| Crystal | Space group | Theory | Result | experiment |
|---|---|---|---|---|
| MgSeO4 | I-4 | r2SCAN + SOC | magnitude of the valence-band spin splitting 0.00 meV; conduction-band spin splitting Δc 0.00 meV | - |
| Li3SbO4 | P2/c | r2SCAN | atomic volume 9 A^3/atom | volume 9.49 Å³/atom (293 K, diffraction) |
| AgCoSe₄ | P2/m | r2SCAN | average net Bader charge per Ag atom 0.40 e; average net Bader charge per Co atom 0.58 e; average net Bader charge per Se atom -0.24 e | - |
| Sr₃Ir₂Ge₄ | C2/m | r2SCAN | interband contribution to ε2 at 0.5 eV 28; interband contribution to ε2 at 0.75 eV 22; interband contribution to ε2 at 1 eV 22; interband contribution to ε2 at 1.25 eV 21; interband contribution to ε2 at 1.5 eV 21; interband contribution to ε2 at 2 eV 11 | - |
| VFe4Ni3 | Immm | r2SCAN | V-3d N(EF) per eV per V atom 0.68; Fe-3d N(EF) per eV per Fe atom 0.37; Ni-3d N(EF) per eV per Ni atom 0.31 | - |
| LaTa₄O₁₂ | Im3̄m | HSE06 | theoretical VBM–CBM gap 0.0 eV | - |
| CsTlMnCl₄ | P2₁/m | r2SCAN+U+rVV10 | cesium electric field gradient (Vzz) 3.09 ×10²¹ V/m²; Cs quadrupolar asymmetry parameter ηQ 0.92; absolute value of eQV_zz/h at the cesium nucleus 0.256 MHz; maximum cesium nuclear quadrupole resonance (NQR) frequency 0.050 MHz; thallium electric field gradient (Vzz) 8.01 ×10²¹ V/m²; Tl quadrupolar asymmetry parameter ηQ 0.63 | - |
| Ca2Au15Sb2 | R-3m | r2SCAN | ωp 4.06 eV; r.m.s. Fermi speed 6.78 ×10⁵ m/s; resistivity–mean free path product (ρλ) 21.5 ×10⁻¹⁶ Ω m²; minimum plasma frequency 3.44 eV; ωp,max 5.07 eV; ρλ product along the best axis 14.7 ×10⁻¹⁶ Ω m² | - |
| CsMnP₄O₁₂ | P2₁ | r2SCAN+U | Cs 5p orbital occupancy per atom 6.0; Cs 5p-band center vs. VBM (occupied states) -5.61 eV; Mn 3d orbital occupancy per atom 4.8; Mn 3d-band center vs. VBM (occupied states) -3.44 eV; P 3p orbital occupancy per atom 1.1; P 3p-band center vs. VBM (occupied states) -6.25 eV | - |
| CaAu₂Zn₃ | C2/m | r2SCAN | atomic volume 20 A^3/atom | - |
| Mo(S₂O₅)(SO₄) | Cc | HSE06 | theoretical minimum direct energy gap 2.18 eV | - |
| Ba3TeS2 | P-3m1 | r2SCAN+rVV10 | shear modulus of elasticity 23.4 GPa; Young's modulus E 59.0 GPa; Poisson ratio 0.26; theoretical density 4.66 g/cm3; B 41.0 GPa; universal elastic anisotropy (AU) 1.1 | - |
| KCu4(AsO4)3 | C2/c | r2SCAN | formation energy from the elements -1.2 eV atom⁻¹ | - |
| SrAlB₃O₆F₂ | P2₁/c | r2SCAN shifted to the HSE06 gap | direct absorption onset at α = 1 μm⁻¹ 8.09 eV; theoretical optical absorption onset relative to Eg 0.25 eV; direct absorption onset at α = 10 μm⁻¹ 8.73 eV; direct optical absorption coefficient α at λ = 589 nm 0.00 per μm; limiting efficiency of a 0.5-micrometre-thick solar cell based on the direct absorption spectrum 0.0 % | - |
| CsNaSnBr4 | P21/m | r2SCAN+rVV10 | average net Bader charge per Cs atom 0.85 e; average net Bader charge per Na atom 0.87 e; average net Bader charge per Sn atom 1.18 e; average net Bader charge per Br atom -0.72 e | - |
| Mg₁₆Al₁₂Ge | Cm | r2SCAN | atomic volume 20 A^3/atom | - |
| WCoNi2 | I-4m2 | r2SCAN | optical dielectric constant (real part, 633 nm) 16; imaginary part of the dielectric constant at a wavelength of 633 nm 36 | - |
| Ag₂SbCl₈ | C2/m | r2SCAN+rVV10 | atomic volume 26 A^3/atom | - |
| La₂Co₃Si₅ | Ibam | r2SCAN | 44 component of the elastic stiffness tensor in Voigt notation 89.4 GPa; 55 component of the elastic stiffness tensor in Voigt notation 78.2 GPa; 66 component of the elastic stiffness tensor in Voigt notation 98.9 GPa | - |
| Cs2Cu3CoF10 | P-1 | r2SCAN+U shifted to the HSE06 gap | principal refractive index at 589 nm (30° from b) 1.51; refractive index at 589 nm at 52° to the c axis 1.56; refractive index at 589 nm at 42° to the c axis 1.58 | - |
| cesium auride oxide | P6₃/mmc | HSE06 | theoretical VBM–CBM gap 2.4 eV | - |
| Ra₂MgB₆O₁₂ | R3̄ | r2SCAN | mh* (ab plane) 2.5 mₑ; hole effective mass along the c axis 32 mₑ | - |
| KBaBP2O8 | Cc | HSE06 | theoretical minimum direct energy gap 7.24 eV; theoretical SOC-corrected band gap 7.19 eV | - |
| Rb₂TeSe₂ | Imm2 | r2SCAN+rVV10 | average electron effective mass 0.31 mₑ | - |